How well do first-principles methods describe B20 CrGe (P213)?

### Lattice constant a
| source | value | notes |
|---|---|---|
| DFT-PBEsol | 4.7 Å | calculated |
| measured | 4.8 Å | FeSi type (B20) |
| measured | 4.789 Å | FeSi type (B20) |
| measured | 4.78 Å | FeSi type |
| measured | 4.798 Å | - |